DFT results

We ran PET-OMAD-S (machine-learned potential) on Al2In2NP3 (Pmm2, No. 25) ([010] axis strained uniaxially by -3%) (remark: without LO-TO splitting) and found that its highest Γ-point phonon frequency is 639 1/cm.
We ran DFT-HSE06 on Sn3Si7 (R3m, No. 160) and found that its V/N is 24.1 Å^3/atom.
We ran DFT-HSE06 on Al2LaB2 (P-3m1, No. 164) and found that its electronic density of states near the Fermi level (within about 0.2 eV) is 0.407 states/eV per atom.
When PbLi3 (Fm-3m, No. 225) (at 3 GPa) is calculated with PET-OMAD-S (machine-learned potential), the V/N is 16.4 Å^3/atom. In the lab, PbLi3 (Fm-3m) at ambient pressure shows a volume of 18.69 Å³/atom (diffraction).
When SnSi3Ge6 (Cm, No. 8) (at 8 GPa) is calculated with GFN1-xTB (tight binding), the theoretical band-gap energy is 0.00 eV.
We ran DFT-r2SCAN on BaCaF2 (R-3m) (+1.6% uniaxial strain along [11-20]) (remark: without LO-TO splitting) and found that its highest Γ-point phonon frequency is 312 1/cm.
We ran DFT-PBEsol on PbCs2Cl2At2 (I4/mmm, No. 139) and found that its ΔEf is -1.44 eV atom⁻¹.
When Zn3AuSc3Si2 (P-62m, No. 189) is calculated with r²SCAN+SOC, the electronic density of states near the Fermi level (within about 0.2 eV) is 0.224 states/eV per atom.
When CaAs2 (P2_1/m, No. 11) is calculated with PET-OMAD-S (machine-learned potential), the ΔEf is -0.77 eV atom⁻¹.
We ran PBE0+SOC on Ag3NO3S (R3c, No. 161) and found that its bulk modulus K is 27 GPa.
When Al2AgB6 (P6/mmm, No. 191) is calculated with DFT-HSE06, the electronic density of states near the Fermi level (within about 0.2 eV) is 0.130 states/eV per atom.
We ran r²SCAN+SOC on Sc3Se2SF3 (R32, No. 155) and found that its ΔEf is -2.85 eV atom⁻¹.
When nickel thiogallate (NiGa2S4) (C2/m, No. 12) is calculated with rVV10, the net magnetization is 0.00 μ_B/atom.
When V3HfCN3 (I4mm) is calculated with DFT-PBEsol (remark: without LO-TO splitting), the highest Γ-point phonon frequency is 716 1/cm.
When RuWSi2 (P-6m2, No. 187) is calculated with DFT-PBEsol, the electron-phonon resistivity at 300 K is 25.6 uOhm cm.
When MgZn4SeTe4 (Imm2) (+1.2% uniaxial strain along [001]) is calculated with DFT-PBEsol (remark: without LO-TO splitting), the highest Γ-point phonon frequency is 301 1/cm.
When ZnCa2O3 (Cc, No. 9) is calculated with GW (G₀W₀@HSE06), the theoretical band-gap energy is 4.82 eV.
We ran r²SCAN+rVV10 on SnFeF6 (R-3, No. 148) (remark: doubtful: the run may have ended in a false, metastable or unconverged electronic or spin state) and found that its electronic density of states near the Fermi level (within about 0.2 eV) is 0.639 states/eV per atom and its spin polarization around the Fermi energy is -97.80 %.
When Sc5Y3Sr4O16 (Pm, No. 6) is calculated with DFT-r2SCAN, the ρ_calc is 4.904 g/cm³, the mean nearest-neighbor separation is 2.195 Å, the lattice constant a is 9.860 Å, the lattice constant b is 3.273 Å, the c-axis lattice parameter is 11.52 Å and the cell angle beta (conventional cell) is 90.41 °.
When CdZnBa4As4 (Cm, No. 8) is calculated with DFT-PBEsol, the V/N is 30.6 Å^3/atom.
We ran rev-vdW-DF2 on RhMo (Cmmm, No. 65) and found that its V/N is 14.5 Å^3/atom.
We ran SCAN on CsZnAs (P4/nmm) and found that its theoretical band-gap energy is 0.00 eV.
We ran DFT-r2SCAN on Sr4SSe3 (Pmmm, No. 47) (constrained to the Ba4SSe3 lattice) and found that its mean nearest-neighbor separation is 3.271 Å and its average Sr-site bond length (6 nearest neighbors) is 3.297 Å.
We ran PET-MAD-S 1.6 (machine-learned potential) on Zn2ZrMg (P4/mmm, No. 123) and found that its lowest optical phonon frequency at Γ (imaginary shown as negative) is 122.6 1/cm.